Ba2Au2Sn in No. 71, (100) surface, t_film = 7.1 Å by DFT (r2SCAN) (remark: doubtful) -> density of states within about 0.2 eV of the Fermi level 0.474 states/eV per atom
La2FePdO6 in No. 148 by r2SCAN+rVV10 (remark: not the ground state; doubtful: it includes the strain energy of another functional's geometry) -> formation energy -2.51 eV per atom
Pb6CdTe7 in No. 139, neutral Pb vacancy (V_Pb) (site 3 of 3), relative to the pure elements, supercell of 28 atoms by mBEEF (remark: doubtful: it includes the strain energy of another functional's geometry) -> formation energy 2.15 eV
Li3Tl2Br5 in No. 12, neutral Br vacancy (V_Br) (site 3 of 3), supercell of 30 atoms by DFT (LDA) (remark: doubtful: the moment doesn't fit the electron count, so bands are partly filled on this k-mesh) -> net spin moment of the cell 0.852 μB, largest spin moment on one atom 0.099 μB
Ti5Mn4Fe in No. 123, (101) surface, t_film = 5.8 Å by DFT (r2SCAN) (remark: doubtful) -> density of states within about 0.2 eV of the Fermi level 0.794 states/eV per atom, spin polarisation near the Fermi level -31.16 %, largest spin moment on one atom 4.064 μB
Y6AlTe2 in No. 189, neutral Te-on-Y antisite (Te_Y) (11-fold site), relative to the pure elements, supercell of 27 atoms by PET-OMAD-S (machine-learned potential) -> formation energy -1.39 eV
Ca2MgV2O8 in No. 166 by DFT (r2SCAN) -> median energy of the optical transitions 7.458 eV
CaGaAlS4 in No. 15, Sn atom occupying a Ga lattice site (Sn_Ga), substitution level 1/6 by DFT (LDA) (remark: doubtful: it includes the strain energy of another functional's geometry) -> substitution energy 1.69 eV
Ti5Ru4Pd in P4/mmm, (110) surface, 8.7 Å film by PET-OMat-S (machine-learned potential) -> surface energy 2.14 J/m²
BaPt2Sb2 in No. 12, (110) surface, t_film = 4.8 Å by r2SCAN+rVV10+SOC (remark: doubtful: it includes the strain energy of another functional's geometry) -> surface energy 0.74 J/m²
ScZrRu2 in Fm-3m, (110) surface, 9.0 Å film by SevenNet-0 (machine-learned potential) -> surface energy 1.67 J/m²
KLiHgF6 in No. 149, neutral interstitial K (K_i), relative to the pure elements, supercell of 27 atoms by PET-OMAD-S (machine-learned potential) -> formation energy -5.09 eV
PtAuAg2 in No. 25, Ni atom occupying an Ag lattice site (Ni_Ag) (next to 6 Ag, 4 Au and 2 Pt), substitution level 1/16 by DFT (r2SCAN) -> density of states within about 0.4 eV of the Fermi level 0.451 states/eV per atom
Sc2RuZn4 in P4/nmm, Y substituting for Sc (10-fold site), 1 in 8 by hybrid DFT (HSE06) -> substitution energy 0.74 eV
LiAlSe2 in I-42d by r2SCAN+D3(BJ) -> computed widest gap near the Fermi level 3.494 eV, computed gap between filled and empty levels 3.494 eV; vs experimental value: LiAlSe2 (Pna21): band gap 3.6 eV (powder, optical band gap)
Sc2Au3In in P-3m1, neutral In-on-Sc antisite (next to 8 Au, 3 In and 3 Sc), 36-atom cell by DFT (PBEsol) -> density of states within about 0.4 eV of the Fermi level 0.474 states/eV per atom
SrMg2Rh in No. 63 by DFT (PBEsol) -> formation energy -0.29 eV per atom
TaMo6 in No. 148, Pb atom occupying a Ta lattice site (Pb_Ta), substitution level 1/5 by DFT (r2SCAN) -> substitution energy 2.94 eV
Li3CuCl4 in No. 160, (11-20) surface, t_film = 3.8 Å by HISS (remark: doubtful: it includes the strain energy of another functional's geometry) -> surface energy 0.18 J/m²
LaYBi in No. 139, Zr atom occupying a La lattice site (Zr_La), substitution level 1/10 by DFT (PBEsol) -> substitution energy 0.66 eV
tetragonal BaTiO3 in No. 99, Hf atom occupying a Ti lattice site (Hf_Ti), dopant: Hf, 25% by ωB97X -> computed widest gap near the Fermi level 8.600 eV, computed gap between filled and empty levels 8.600 eV; vs experimental value: undoped BaTiO3 (tetragonal, P4mm): band gap 3.3 eV
Nb7Mo in No. 139, (100) surface, t_film = 11.5 Å by DFT (PBEsol) -> work function 4.62 eV
MoRh2Cu in No. 139 by DFT (r2SCAN) -> density of states within about 0.4 eV of the Fermi level 0.569 states/eV per atom, shear modulus (Hill average) 107.0 GPa, Young's modulus (Hill average) 282.7 GPa, elastic constant C11 341.4 GPa, elastic constant C12 216.0 GPa, elastic constant C13 217.6 GPa
Ag2CuAl4 in No. 44, neutral Al vacancy (V_Al) (next to 2 Ag and 10 Al), supercell of 35 atoms by r2SCAN+D4 -> density of states within about 0.4 eV of the Fermi level 0.317 states/eV per atom
TiNb4WC4 in No. 2, neutral Nb vacancy (V_Nb) (site 2 of 2), relative to the pure elements, supercell of 30 atoms by SevenNet-0 (machine-learned potential) -> formation energy 3.89 eV
RuPd2NiGe2 in P42/nmc, (100) surface, 5.5 Å film by hybrid DFT (HSE06) (remark: doubtful: it includes the strain energy of another functional's geometry) -> surface energy 1.59 J/m²
Si2GeN4 in P21/m, neutral N vacancy (site 2 of 4), 28-atom cell by hybrid DFT (HSE06) (remark: doubtful) -> net spin moment of the cell 0.000 μB, largest spin moment on one atom 0.000 μB
Cd3S2O in No. 9 by hybrid DFT (HSE06) -> volume 22.0 Å³ per atom
Ca2ScAgTe4 in No. 10 by DFT (r2SCAN) -> elastic Debye temperature 228.0 K
InAl3N4 in R3m, (11-20) surface, 8.0 Å film by HSEsol+SOC -> computed smallest direct gap 2.383 eV
HfNbCN in No. 156, Mo atom occupying a Hf lattice site (Mo_Hf) (next to 6 N), dopant: Mo, 12.5% by hybrid DFT (HSE06) -> density of states within about 0.4 eV of the Fermi level 0.264 states/eV per atom
GdAgCu4 in No. 216, neutral H in an interstitial position (H_i), supercell of 24 atoms by hybrid DFT (HSE06) -> density of states within about 0.4 eV of the Fermi level 0.340 states/eV per atom, spin polarisation near the Fermi level -9.80 %, net spin moment of the cell 29.27 μB